DFT (PBE) predicts that GaBP2 (space group P3m1, No. 156) has a bulk modulus of 103 GPa.

PET-OMAD-S (machine-learned potential) predicts that 4H-zinc(II) sulfide (starting from the P63mc structure) has a volume of 19.2 Å³/atom. When it is measured, the volume is 19.81 Å³/atom (4-layer polytype, diffraction).

DFT (PBE) gives TiNbCP (space group P4/mmm, No. 123) a calculated band gap of 0.00 eV.

PET-OMat-S (machine-learned potential) predicts that TiAgMoAl5 (space group P4/mmm) has a volume of 15.8 Å³/atom.